Calculated properties

formula & space group & case & theory & remark & result & measured \\
\hline
rhombohedral Al$_{7}$PAs$_{2}$Sb$_{4}$ & R3m & - & DFT-r2SCAN & - & heat of formation -0.37 eV per atom & - \\
tetragonal Ag$_{5}$MgSr & I-4m2 & - & AM05 & doubtful: it includes the strain energy of another functional's geometry & heat of formation -0.18 eV per atom & - \\
monoclinic C$_{10}$H$_{5}$F$_{5}$Fe & P2$_{1}$/m & - & r2SCAN-L & - & calculated band gap E$_{g}$ 2.87 eV & - \\
MnCr2Co3 & C2/m & on the lattice of MnPt2Co3 & HISS & doubtful: the cell isn't fully relaxed & calculated band gap E$_{g}$ 0.00 eV & - \\
rhombohedral InSc$_{3}$O$_{6}$ & R3 & - & DFT-r2SCAN & - & strong-absorption edge at α = 10 × 10⁴ cm⁻¹ 5.062 eV; spectral reflectance at 589 nm 12.90 %; RI at 589 nm 2.121; extinction coefficient κ (λ = 589 nm) 0.000; RI at 193 nm 2.533; extinction coefficient κ (λ = 193 nm) 1.212 & - \\
hexagonal FeTiAs & P-62m & - & DFT-PBEsol & - & bulk modulus B 206 GPa & - \\
monoclinic Pt$_{3}$Fe$_{8}$Ni & P2/m & - & DFT-PBEsol & - & volume 12.3 Å³ per atom & - \\
tetragonal Al$_{2}$Ba$_{2}$O$_{5}$ & P4/mmm & - & DFT-PBEsol & doubtful & static k value 15.7 & - \\
cubic Mo$_{3}$V & Fm-3m & at 5 GPa & vdW-DF2 & - & calculated band gap E$_{g}$ 0.00 eV & - \\
rhombohedral Bi$_{2}$LiK$_{2}$Rb$_{3}$ & R-3m & - & DFT-PBEsol & - & bulk modulus B 12 GPa & - \\
trigonal MnScCsI$_{6}$ & P312 & -3% biaxial strain in the (0001) plane & WC & - & magnetic moment 0.56 Bohr magnetons per atom & - \\
orthorhombic palladium monogermanide & - & at 5 GPa & PET-OMAD-S (machine-learned potential) & - & volume 15.3 Å³ per atom & PdGe (Pnma) at ambient pressure: volume = 15.75 Å³/atom (diffraction) \\
BaMg2LaMn & P4/mmm & - & DFT-PBEsol & - & DOS within ~0.2 eV of E$_{F}$ 1.050 states/eV per atom; spin polarisation in the vicinity of the Fermi level -27.34 %; largest atomic spin magnetic moment 1.712 μB & - \\
tetragonal HgNiPt$_{4}$ & P4/mmm & - & DFT (LDA) & - & volume 14.6 Å³ per atom & - \\
Ga4NAs3 & P3m1 & - & DFT-r2SCAN & - & mass per unit volume 5.419 g/cm³; mean distance to the closest neighbouring atom 2.263 angstrom; unit-cell edge length a 3.822 angstrom; unit-cell edge length c 12.54 angstrom; ⟨d$_{NN}$⟩ (As site, 4-fold coordination) 2.405 angstrom & - \\
orthorhombic Al$_{3}$Cu$_{3}$MoNb & Pmm2 & - & mBEEF & - & DOS within ~0.2 eV of E$_{F}$ 0.550 states/eV per atom & - \\
tetragonal NiSmSi & I4$_{1}$md & - & MACE-MPA-0 (machine-learned potential) & - & elastic constant C$_{44}$ 33.33 GPa; Voigt-Reuss-Hill Poisson ratio ν$_{VRH}$ 0.339; longitudinal wave velocity of the polycrystalline aggregate 4.509 km/s; polycrystalline transverse sound velocity 2.224 km/s; Debye temperature from elastic constants 277.9 K & - \\
trigonal Sn$_{2}$InCo$_{9}$ & P-3m1 & - & DFT-PBEsol & - & mass per unit volume 9.697 g/cm³; mean distance to the closest neighbouring atom 2.518 angstrom; unit-cell edge length a 4.142 angstrom; unit-cell edge length c 10.17 angstrom; ⟨d$_{NN}$⟩ (In site, 14-fold coordination) 2.702 angstrom & - \\
cubic CuPt & Pm-3m & - & r2SCAN-L & - & DOS within ~0.2 eV of E$_{F}$ 1.297 states/eV per atom; Fermi velocity averaged over the Fermi surface 2.856 10⁵ m/s & - \\
WOBr4 & I4 & - & B3PW91 & - & calculated band gap E$_{g}$ 2.14 eV & - \\
monoclinic PS$_{2}$ & C2 & - & rev-vdW-DF2 & doubtful: it relaxed to a cell whose proportions differ from the given one's by over 8% & heat of formation -0.20 eV per atom & - \\
tetragonal strontium orthostannate & P4$_{2}$/ncm & +3.6% biaxial strain in the (001) plane & PET-OMAD-S (machine-learned potential) & - & E$_{strain}$ 17.99 meV/atom; direction-averaged in-plane stress σ$_{ip}$ (positive for tension) 5.185 GPa & - \\
triclinic Zn$_{6}$S$_{2}$Te$_{3}$Se & P1 & - & DFT-r2SCAN & - & CBM effective mass 0.14 m_e & - \\
orthorhombic Ru$_{5}$Mo & Cmmm & at 1.5 GPa & DFT-PBEsol & - & spectral reflectance at 589 nm 71.23 %; RI at 589 nm 3.666; extinction coefficient κ (λ = 589 nm) 5.403; RI at 193 nm 0.751; extinction coefficient κ (λ = 193 nm) 2.597 & - \\